First-principles data

Mg2Sc [P63/mmc, no. 194]; r2SCAN (remark: the magnetic order is undecided); total magnetic moment per atom: 0.00 μB/atom
Pd4P [P-421c, no. 114]; r2SCAN; total magnetic moment per atom: 0.00 μB/atom
Ni3NaO6 [C2/m, no. 12]; r2SCAN+U (remark: the magnetic order is undecided); total magnetic moment per atom: 0.10 μB/atom
PtRe [Pmma, no. 51]; PBE; total magnetic moment per atom: 0.00 μB/atom
Ge2ON2 [Cmc21, no. 36]; HSE06; total magnetic moment per atom: 0.00 μB/atom
Pd2YSr [Pmmn, no. 59]; r2SCAN; total magnetic moment per atom: 0.00 μB/atom
B2 uranium monobismuthide; r2SCAN+rVV10; total magnetic moment per atom: 1.53 μB/atom
Au8Mg [P-31m, no. 162]; r2SCAN; total magnetic moment per atom: 0.00 μB/atom
sodium molybdate (Na2MoO4) [Cmcm, no. 63]; r2SCAN+U; total magnetic moment per atom: 0.00 μB/atom
Pb2OS [C2/m]; r2SCAN+rVV10; total magnetic moment per atom: 0.00 μB/atom
BiPtLi2 [F-43m, no. 216]; r2SCAN+rVV10; total magnetic moment per atom: 0.00 μB/atom
Zn3Cs2S4 [C222, no. 21]; r2SCAN+rVV10; total magnetic moment per atom: 0.00 μB/atom
Au3PO4 [C2/c]; r2SCAN; total magnetic moment per atom: 0.00 μB/atom
BaHfN2 [P4/nmm]; r2SCAN; total magnetic moment per atom: 0.00 μB/atom
CeCo2As2 [I4/mmm]; r2SCAN (remark: the magnetic order is undecided); total magnetic moment per atom: 0.29 μB/atom [measured: saturation moment per atom 0.2 μB (single crystal, 2 K, magnetization against field)]
1T-silicon ditelluride; r2SCAN+D4; total magnetic moment per atom: 0.00 μB/atom
Ga4SbAs3 [I-42m, no. 121]; r2SCAN+rVV10; total magnetic moment per atom: 0.00 μB/atom
RbNbB2O6 [P-1]; r2SCAN; total magnetic moment per atom: 0.00 μB/atom
Bi2LaO4Br [P4/mmm, no. 123]; r2SCAN+D4; total magnetic moment per atom: 0.00 μB/atom
LuRhCu4 [F-43m]; r2SCAN; total magnetic moment per atom: 0.00 μB/atom
Zr2Pt2GaSb [I-42d]; r2SCAN; total magnetic moment per atom: 0.00 μB/atom
SnZnNi3Tb [R3m, no. 160]; PBEsol (remark: 4f moments left out); total magnetic moment per atom: 0.00 μB/atom
rock-salt niobium carbide; r2SCAN+rVV10; total magnetic moment per atom: 0.00 μB/atom
YPtSb [Pnma]; r2SCAN; total magnetic moment per atom: 0.00 μB/atom
Zr2SnC MAX phase [P63/mmc]; r2SCAN; total magnetic moment per atom: 0.00 μB/atom
Ba3PtO [Cmcm]; r2SCAN+rVV10; total magnetic moment per atom: 0.00 μB/atom
PoOCl2 [P21/m, no. 11]; r2SCAN+rVV10; total magnetic moment per atom: 0.00 μB/atom
AuBe2 [Fd-3m]; PBE; total magnetic moment per atom: 0.00 μB/atom
CuLa3O5 [R3m, no. 160]; r2SCAN; total magnetic moment per atom: 0.00 μB/atom
TiGaLiS4 [I-4, no. 82]; r2SCAN; total magnetic moment per atom: 0.00 μB/atom
Ga16Co7Hf6 [Fm-3m, no. 225]; r2SCAN; total magnetic moment per atom: 0.14 μB/atom
NiSr2O4 [I4/mmm, no. 139]; r2SCAN+U; total magnetic moment per atom: 0.00 μB/atom